DFT results

Formula, Symmetry, System, experiment, Functional, Remark, Mean atomic volume [Å^3/atom]
ZrFePdSi₂, "I-4m2, #119", -, -, DFT-PBE, -, 14.8
Ni2Al5, R-3m, -0.8% biaxial strain in the (0001) plane, -, PET-OMat-S (machine-learned potential), -, 14.0
Na₃SbO₃, "I-43m, #217", -, -, SevenNet-l3i5 (machine-learned potential), -, 15.9
BaTl2, P6/mmm, -, -, DFT-PBEsol, doubtful: it relaxed to a cell whose proportions differ from the given one's by over 8%, 32.9
NaHF2, R-3m, -3.6% uniaxial strain along [0001], unstrained NaHF2 (R-3m): volume = 11.98 Å³/atom (diffraction), MACE-MPA-0 (machine-learned potential), -, 12.6
ordered Sn₁.₅Ge₀.₅C, "C222₁, #20", -, -, DFT-PBEsol, -, 20.3
K₃PCl₆, "Fm-3m, #225", -, -, DFT-PBEsol, -, 29.3
ZrSnPtSe₆, "R3, #146", +1.6% (0001) biaxial strain, -, rev-vdW-DF2, -, 25.1
C54 RuAl₂, -, [100] axis strained uniaxially by -1%, -, PET-MAD-S 1.6 (machine-learned potential), -, 13.7
ordered Sn₀.₅Ge₀.₂₅Si₀.₂₅O₂, "I-4, #82", -0.75% (100) biaxial strain, -, rigid-ion Morse (force field), -, 10.4
LuBiAl₂O₆, "Fm-3m, #225", -, -, DFT-PBE, -, 10.5
Hf2ZrTiO8, P-42m, +2.4% biaxial strain in the (001) plane, -, PW91, -, 11.4
MgGaAlSe₄, "I-4, #82", -, -, r²SCAN+D4, -, 25.2
BiGaSe₂Te, "R3m, #160", -, -, PET-MAD-S 1.6+D3(BJ) (machine-learned potential), -, 26.9
CdZn3S4, Pm, -0.8% biaxial strain in the (100) plane, -, Stillinger-Weber (force field), -, 20.8
NaCl-type SnSb, -, +0.8% (001) biaxial strain, unstrained SnSb (Fm-3m): volume = 28.79 Å³/atom (diffraction), DFT-PBEsol, -, 28.6
Heusler TiCo₂Sn, -, -, volume = 13.96 Å³/atom (diffraction), SevenNet-0 (machine-learned potential), -, 14.1
ordered Ga₀.₂₅Al₀.₇₅N, "P-43m, #215", P = 8 GPa, -, CHGNet 0.3.0 (machine-learned potential), -, 10.5
K₃InCl₆, "Fm-3m, #225", P = 4.5 GPa, "K3InCl6 (P21/c) at ambient pressure: volume = 27.65 Å³/atom (295 K, diffraction)", DFT-PBEsol, -, 26.9
BIn2N3, P3m1, -, -, DFT-PBEsol, -, 12.2
ordered Na₀.₅Li₀.₅YS₂, "P-1, #2", P-1-ordered, -, MACE-MPA-0+D3(BJ) (machine-learned potential), -, 20.6
CuNiSeTe, "R3m, #160", P = 8 GPa, -, AM05, -, 16.0
PtCu₄Al₂, "R3m, #160", -, -, EAM (force field), -, 13.4
Na₂KS₃, "Amm2, #38", [100] axis strained uniaxially by +2.25%, -, DFT-PBE, -, 26.2
ordered CdGeS₁.₅Te₀.₅, "Pmmm, #47", -, -, DFT (LDA), -, 20.9
hexagonal CdS, -, -, volume = 25.12 Å³/atom (diffraction), CHGNet 0.3.0 (machine-learned potential), -, 26.2
Ba2HgGa2O6, R-3m, -, -, DFT-PBEsol, -, 17.0
Ti₃C₂, "R3m, #160", +3% (0001) biaxial strain, -, DFT-PBE, -, 12.7
ordered ZnS₀.₈₇₅Se₀.₁₂₅, "P3m1, #156", -, -, PW91, -, 20.4
Mg7PbSe6Te2, Amm2, -1.2% uniaxial strain along [001], -, DFT-PBEsol, -, 29.2
RuPt, P-6m2, at 6 GPa, -, AM05, -, 13.8
PbGe, "F-43m, #216", P = 4 GPa, -, PET-OMat-S (machine-learned potential), -, 30.6